1T-NiTe2 in P-3m1 / LDA / volume: 21.4 Å³ per atom [observed: volume = 22.94 Å³/atom (diffraction)]